Calculated properties

AuGeS (Pmn21) / r²SCAN / volume per atom 20.2 Å³/atom
CrGeOS (Amm2) / r²SCAN+rVV10 / volume per atom 14.9 Å³/atom
TbCoSn (Pnma) / r²SCAN / volume per atom 21.1 Å³/atom
orthorhombic Al3Hf2 (Fdd2) / r²SCAN / volume per atom 17.9 Å³/atom
orthorhombic NaO6SbW (Imma) / r²SCAN / volume per atom 15.0 Å³/atom
tetragonal Cs2CuH5 (I4mm) / r²SCAN / volume per atom 21.8 Å³/atom
monoclinic Ba4O12SrU3 (C2) / r²SCAN+U / volume per atom 17.4 Å³/atom
orthorhombic Br5Cs2KPu (Cmc21) / r²SCAN+U / volume per atom 42.6 Å³/atom
rhombohedral BiCl6LiNa2 (R3) / r²SCAN+rVV10 / volume per atom 24.6 Å³/atom
monoclinic Cl6InK2Pu (P21/c) / r²SCAN+rVV10 / volume per atom 30.9 Å³/atom
tetragonal AgGdS2 (P41212) / r²SCAN / volume per atom 23.3 Å³/atom [experiment: AgGdS2 (P21): volume 22.65 Å³/atom (diffraction)]
tetragonal As3Pt4Sr2 (I-4m2) / r²SCAN / volume per atom 20.7 Å³/atom